Calculated properties

We ran PBE+D4 on beta-Ga2O3 (C2/m) and found that its theoretical Eg is 1.98 eV. Experiment gives it a band gap of 4.8 eV (approximate).
We ran rSCAN on In3Al2GaN6 (P31m) (remark: doubtful: it includes the strain energy of another functional's geometry) and found that its E_form is -0.63 eV/atom.
We ran DFT (PBE) on a neutral sulfur-site vacancy (next to 1 Mg and 3 Zn) in MgCd2ZnS4 (#156) (32-atom cell, from the pure elements) (remark: doubtful: it includes the strain energy of another functional's geometry) and found that its defect formation enthalpy ΔHf is 3.97 eV.
When the (11-20) surface plane of wurtzite HgS (4.2 Å film) is calculated with DFT (PBE), the theoretical minimum vertical band gap is 1.515 eV. In the lab, bulk HgS (P3221) shows a band gap of 2.0 eV.
We ran DFT (PBE) on the (0 0 1) surface plane of Na2CuInP2 (#115) (21.3 Å film) and found that its VBM depth below vacuum is 2.22 eV.
We ran DFT (PBEsol) on F substituting for O (site 2 of 4) in K3Ta2NbO9 (P4/mmm) (1 in 36) and found that its unit-cell edge length a is 3.980 Å, its cell parameter along the c axis is 12.05 Å, its doped-site bond distance d_avg, averaged over the 2 nearest neighbours is 2.175 Å and its ΔV/V (per-atom volumes) is 0.444 %.
When a neutral N vacancy (next to 3 Ti and 3 V) in ZrTiVN3 (P3m1) (24-atom cell, from the pure elements) is calculated with DFT (PBE), the defect formation enthalpy ΔHf is 1.61 eV.
We ran PET-MAD-S 1.6 (machine-learned potential) on substitutional barium on the strontium site in cubic SrTiO3 (1 in 8) and found that its substitution energy E_sub is 0.29 eV.
When zinc-blende BP is calculated with HSE06 hybrid DFT, the theoretical minimum vertical band gap is 4.332 eV. When BP (F-43m) is measured, the smallest direct gap is 4.25 eV (film, photo- and electroreflectance).
When PtPdSi2 (Pmc21) is calculated with MACE-MPA-0 (machine-learned potential), the lowest optical-branch frequency at the BZ center (negative for an imaginary mode) is 45.66 cm^-1.
We ran DFT (PBEsol) on a neutral nitrogen-site vacancy (site 2 of 8) in Si5GeN8 (#6) (28-atom cell) and found that its average displacement of first-nearest-neighbor atoms away from the defect site is -0.089 Å and its maximum host-atom displacement is 0.218 Å.
We ran DFT (PBE) on the (010) surface of FeB4 (Pnnm) (5.3 Å film) (remark: doubtful: it includes the strain energy of another functional's geometry) and found that its γ_surf is 3.66 J/m2.
We ran DFT-LDA on a neutral hydrogen interstitial defect in diamond-cubic Ge (32-atom cell, from the pure elements) (remark: doubtful: it includes the strain energy of another functional's geometry) and found that its defect formation enthalpy ΔHf is 0.95 eV.
We ran DFT-LDA on a neutral sulfur-on-copper antisite defect in lautite (CuAsS) (24-atom cell, from the pure elements) (remark: doubtful: it includes the strain energy of another functional's geometry) and found that its defect formation enthalpy ΔHf is 1.73 eV.
When the (1 1 0) surface plane of PtNiSi2 (#99) (6.9 Å film) is calculated with vdW-DF2, the vacuum work function is 4.93 eV.
When a free-standing 2D crystal of Sb4Se3Te3 (#6) (1 layer) is calculated with r2SCAN+D4 (remark: doubtful: it includes the strain energy of another functional's geometry), the E_form is -0.14 eV/atom.
When a neutral tellurium-on-selenium antisite defect in a sheet of Ga4TeSeS2 (32-atom cell) is calculated with r2SCAN meta-GGA (remark: doubtful), the electron affinity (EA) is 3.94 eV.
We ran DFT (PBEsol) on fcc Cu and found that its near-Fermi-level density of states (DOS, window half-width ≈ 0.2 eV) is 0.299 states/eV per atom and its Fermi-surface average of vF is 10.92 10⁵ m/s.
We ran PBE+D3(BJ) on a neutral selenium self-interstitial in W3MoSe4Te4 (#8) (24-atom cell) (remark: doubtful: the moment doesn't fit the electron count, so bands are partly filled on this k-mesh) and found that its theoretical largest spacing between adjacent energy levels near the Fermi level is 0.217 eV and its theoretical HOMO-LUMO gap is 0.000 eV.
We ran DFT (PBEsol) on the (11-20) surface plane of Tl2ClBr (#166) (6.8 Å film) and found that its average nearest-neighbor distance is 3.110 Å, its extent of the slab's atomic coordinates along the surface normal is 4.609 Å and its shortest nearest-neighbor distance is 3.059 Å.
When a neutral krypton interstitial defect in GeSiN2O (#8) (under -2.25% of biaxial strain in the (100) plane (on the ordered crystal's own axes), 30-atom cell) is calculated with HSE06@PBE, the theoretical largest spacing between adjacent energy levels near the Fermi level is 5.223 eV and the theoretical HOMO-LUMO gap is 5.223 eV.
We ran LAK on the (11-20) surface plane of h-ScN (9.2 Å film) and found that its theoretical minimum vertical band gap is 1.208 eV. In experiments on bulk ScN (rock-salt, Fm-3m), the smallest direct gap is 2.1 eV.
When Al2AsP (#115) is calculated with DFT (PBEsol) (remark: doubtful), the static dielectric constant κ is 11.0.
When the (11-20) surface of Ga2AlBAs4 (P3m1) (9.6 Å film) is calculated with DFT (PBEsol), the VBM depth below vacuum is 5.02 eV.